According to DFT (PBEsol), spinel CoO4Rh2 has a largest local magnetic moment (spin contribution) of 2.202 Bohr magnetons. In the lab, it shows an ordered moment of 3.11 μB (for Co, at 4 K, by neutron diffraction, on a powder).

According to PBE+U, Co4Eu3Si4 in Immm has a largest local magnetic moment (spin contribution) of 6.670 Bohr magnetons.

According to DFT (PBE), LaBiFe2O6 in R3 (-2% biaxial strain in the (0001) plane) has a largest local magnetic moment (spin contribution) of 3.666 Bohr magnetons and an avg. in-plane stress (+ = tension) of -6.164 GPa.

At the DFT (r2SCAN) level, NiO6RuSr3 in R-3c shows a largest local magnetic moment (spin contribution) of 1.560 Bohr magnetons.